Q: What does PBEsol give for AgCuIn6 (space group C2/m)?
A: The formation energy is 0.0 eV/atom.

Q: What does EAM (force field) give for an Au2Ni3(10-11) slab (space group R-3m) (9.4 Å thick)?
A: The surface energy is 1.3 J/m2.

Task: estimate the r2SCAN result for neutral Al_Cu in Al4CuRh (space group I422) (24-atom simulation cell).
Answer: density of states within about 0.4 eV of the Fermi level 0.394 states/eV per atom

Task: estimate the r2SCAN+rVV10 result for CrGeTe3 (space group R-3).
Answer: hole mass (harmonic mean over directions) 0.413 m_e and largest spin moment on one atom 3.314 μB
As measured, CrGeTe3 (R-3) has an ordered moment of 3 μB (layered van der Waals crystal, ferromagnetic, single crystal, for Cr, 10 K, magnetization).

Q: What does PBEsol give for a Fe3Re(0001) slab (space group P6_3/mmc) (6.1 Å thick) (remark: doubtful: it includes the strain energy of another functional's geometry)?
A: The surface energy is 3.6 J/m2.

Q: What does r2SCAN give for F substituting for O in CuO (space group P42/mmc) (1 in 16)?
A: The substitution energy is -0.6 eV.

Q: What does PBE give for an As3Ca2CsRb4(100) slab (space group I4/mmm) (10.9 Å thick)?
A: The mean distance to the nearest neighbour is 3.323 Å, the distance between the film's outermost nuclei is 11.94 Å and the shortest distance between two atoms is 2.866 Å.

Task: estimate the LDA result for a neutral N vacancy (site 1 of 4) in YInSc4N6 (space group Cmmm) (24-atom cell, from the pure elements).
Answer: formation energy 2.3 eV

Q: What does PBEsol give for ThSc3As4 (space group Pm-3m)?
A: The formation energy is -1.3 eV/atom.

Q: What does Buckingham (force field) give for an O2Ti-II(010) slab (space group Pbcn) (5.5 Å thick)?
A: The surface energy is 1.8 J/m2.
Experiment gives O2Ti (rutile, P42/mnm) a mean surface energy of 2.2 J/m² (calorimetry).

Q: What does LDA give for a (110)-oriented film of Hg2K (~11 Å thick)?
A: The work function is 3.1 eV.

Q: What does RPBE give for a (10-11)-oriented film of Sb (~11 Å thick, outermost Sb replaced by Bi) (remark: doubtful: a label or description may not fit the structure that was computed)?
A: The work function is 3.6 eV.

Q: What does LDA give for Mg_In in AgInTe2 (space group R-3m) (sublattice concentration 1/7) (remark: doubtful: it includes the strain energy of another functional's geometry)?
A: The substitution energy is -0.6 eV.

Task: estimate the PBE result for WC-type NNb (space group P-6m2).
Answer: volume 11 Å³/atom
In experiments on it, the volume is 10.44 Å³/atom (diffraction).

Task: estimate the PBEsol result for neutral v_O in Cr2O4V (space group Fd-3m) (28-atom simulation cell).
Answer: mean outward shift of the defect site's first shell of neighbours -0.066 Å and largest shift of a host atom 0.135 Å

Q: What does PBE give for Ga3Nb3N8 (space group Pm)?
A: The volume is 14 Å³/atom.

Q: What does r2SCAN give for neutral V_N in 3C-AlN (54-atom simulation cell)?
A: The calculated widest gap near the Fermi level is 2.916 eV and the calculated gap between filled and empty levels is 0.000 eV.
As measured, undoped AlN (zincblende, F-43m) has a band gap of 5.34 eV.

Q: What does LDA give for AsGa6P5 (space group P3m1)?
A: The calculated widest gap near the Fermi level is 1.157 eV and the calculated gap between filled and empty levels is 1.157 eV.

Q: What does MACE-MPA-0 (machine-learned potential) give for neutral V_N in CNTi2 (space group P4/mmm) (32-atom cell, μ_i = μ_i(pure element))?
A: The formation energy is 3.1 eV.

Task: estimate the r2SCAN result for neutral B_i in B27 SiTi (Ti-rich limit, 32-atom supercell) (remark: doubtful: it includes the strain energy of another functional's geometry).
Answer: formation energy 1.4 eV

Task: estimate the PBE result for a neutral Ba vacancy in beta-BaFe2S4 (space group I4/m) (28-atom cell).
Answer: mean outward shift of the defect site's first shell of neighbours 0.002 Å and largest shift of a host atom 0.049 Å

Q: What does WC give for Ge3Mg8Si (space group Pm-3m)?
A: The longitudinal speed of sound in a polycrystal is 6.469 km/s, the transverse speed of sound in a polycrystal is 4.056 km/s and the elastic Debye temperature is 477.0 K.

Task: estimate the RPBE result for a Br3CaCs(10-10) slab (space group P6_3/mmc) (20.0 Å thick) (remark: doubtful: it includes the strain energy of another functional's geometry).
Answer: surface energy 0.0 J/m2

Task: estimate the PET-OMAD-S (machine-learned potential) result for CuZnSe2 (space group R3m).
Answer: lowest optical phonon at the zone centre (negative if imaginary) 51.87 cm⁻¹